GaCrSe3 (space group P21/m, No. 11), freestanding sheet, 2-layer slab; BEEF-vdW; theoretical bandgap energy 0.72 eV
Au2MnMg(110) slab (space group P4/mmm, No. 123), 4.5 Å slab; PBEsol+SOC; theoretical bandgap energy 0.00 eV
PdPtBa2(100) slab (space group P21/m, No. 11), 11.4 Å slab; PBEsol; work function φ 2.67 eV
Ca2Pd6Sb3 (space group P-62m), (10-10) surface, 19.7 Å film; optB88-vdW (remark: doubtful: it includes the strain energy of another functional's geometry); surface energy 0.80 J/m2
CdMn2Br6 (space group P-31m); HISS; total magnetic moment per atom 1.11 μ_B/atom
Ga2NiFe4 (space group R-3m, No. 166); BLYP; density of states N(E) averaged over approximately E_F ± 0.4 eV 0.584 states/eV per atom; spin polarisation of the electronic states near the Fermi level -10.74 %; max. atomic spin moment m_s 2.345 μB
AuPd5(010) slab (space group C2/m, No. 12), 12.4 Å slab; PBEsol (remark: doubtful); density of states N(E) averaged over approximately E_F ± 0.2 eV 2.007 states/eV per atom
Lu4Ca3O9 (space group R3, No. 146), neutral Lu self-interstitial, 32 atoms per supercell; r2SCAN+rVV10 (remark: doubtful: the moment doesn't fit the electron count, so bands are partly filled on this k-mesh); total spin magnetic moment of the cell 2.875 μB; max. atomic spin moment m_s 0.255 μB
In3Sc2(110) slab (space group P4/m, No. 83), 10.0 Å slab; r2SCAN+SOC; density of states N(E) averaged over approximately E_F ± 0.2 eV 0.722 states/eV per atom
BiAg4Sr2Sb3 (space group P-4m2, No. 115); BEEF-vdW; density of states N(E) averaged over approximately E_F ± 0.4 eV 0.266 states/eV per atom
SnCu2LaSb (space group P4/nmm, No. 129); MACE-MPA-0 (machine-learned potential); formation energy -0.54 eV per atom
ZnBe3O4(100) slab (space group I-42m, No. 121), 8.0 Å slab; r²SCAN; ionization potential 6.98 eV
Co8Mn3Si5 (space group Pm-3m, No. 221); r2SCAN+rVV10; density of states N(E) averaged over approximately E_F ± 0.4 eV 0.228 states/eV per atom; spin polarisation of the electronic states near the Fermi level 88.44 %; max. atomic spin moment m_s 3.268 μB
Nb5Se4 (space group I4/m, No. 87); SCAN+rVV10; theoretical bandgap energy 0.00 eV; vs measured: band gap 0 eV (a metal, no gap)
Zn2Hg3CdS6 (space group P3m1, No. 156), neutral S on the Hg site (site 3 of 3), 36 atoms per supercell; DD-PBE0; theoretical widest gap in the density of states around E_F 1.085 eV; theoretical energy separation between the highest filled and lowest empty states 1.085 eV
FeSi-type ruthenium monosilicide (space group P213, No. 198), Mn replacing Si, 1 of 16 replaced; r²SCAN; a 4.712 Å; average of the 13 shortest interatomic distances from the doping site 2.707 Å; volumetric strain based on volume per atom 0.237 %